| formula | space group | case | functional | remark | atomic volume [Å³ per atom] | experiment |
|---|---|---|---|---|---|---|
| monoclinic sodium thallium iron sulfide NaTlFe2S4 | C2 | - | DFT (r2SCAN) | doubtful: it relaxed to a cell whose proportions differ from the given one's by over 8% | 24 | - |
| LaCr2Si2C | P4/mmm | -1% uniaxial strain along [001] | DFT (PBEsol) | - | 14 | - |
| Cs2LiSbCl6 | Fm-3m | - | DFT (PBEsol) | - | 28 | - |
| LaYNi8Ge2 | Immm | - | HSE12 | - | 14 | - |
| Hg4S3Te | R3m | - | DFT (r2SCAN) | - | 28 | - |
| orthorhombic dimagnesium tricarbide (Mg2C3) | Pnnm | -1.2% biaxial strain in the (001) plane | DFT (PBEsol) | - | 12 | - |
| tetragonal barium lutetium oxide Ba2Lu2O5 | P4/mmm | at 8 GPa | DFT (r2SCAN) | - | 16 | - |
| tetragonal zirconium niobium vanadium germanide ZrNbV2Ge2 | P4mm | - | TM | doubtful: the cell isn't fully relaxed | 16 | - |
| Ruddlesden-Popper Ba2SnO4 | I4/mmm | - | PET-OMAD-S (machine-learned potential) | - | 16 | volume = 16.17 Å³/atom (diffraction) |
| tetragonal Ti-W-In compound Ti4WIn3 | P4/mmm | - | DFT (PBEsol) | - | 18 | - |
| Y6Pt3AlGa2 | C2 | - | PET-OMat-S (machine-learned potential) | - | 23 | - |
| orthorhombic Hf-Cu-Ag compound Hf6CuAg5 | Cmm2 | - | DFT (r2SCAN) | - | 19 | - |
| CoRhIn2O8 | P-1 | - | DFT (r2SCAN) | - | 11 | - |
| tetragonal potassium niobium oxide (KNbO3) | P4mm | +2% uniaxial strain along [001] | DFT (LDA) | - | 13 | unstrained KNbO3 (P4mm): volume = 12.98 Å³/atom (diffraction) |
| tetragonal Hf-Zr-Ru compound HfZr2Ru3 | P4/mmm | - | MACE-MPA-0 (machine-learned potential) | - | 17 | - |
| tetragonal Na4Cs4PoTe3 | I4mm | - | DFT (r2SCAN) | - | 41 | - |
| Na3AuO | Pm-3m | - | BLYP+D3(BJ) | - | 17 | - |
| tetragonal barium lanthanum hafnium oxide BaLaHf2O5 | P4/mmm | - | r2SCAN+D3(BJ)-ATM | - | 15 | - |
| rock-salt TiN | Fm-3m | +1% biaxial strain in the (001) plane | optPBE-vdW | - | 10 | unstrained TiN (Fm-3m): volume = 9.51 Å³/atom (diffraction) |
| cubic niobium osmium antimonide NbOsSb | F-43m | - | DFT (LDA) | - | 19 | - |
| Ta3Ge4Si2 | C222 | - | DFT (r2SCAN) | - | 15 | - |
| hexagonal cupric sulfide (CuS) | P63mc | - | r2SCAN+D3(BJ)-ATM | - | 17 | CuS (P63/mmc): volume = 17.04 Å³/atom (diffraction) |
| TaCuAl4 | P4/mmm | - | DFT (PBEsol) | - | 18 | - |
| double perovskite strontium aluminum tantalate | - | at 8 GPa | DFT (LDA) | - | 11 | - |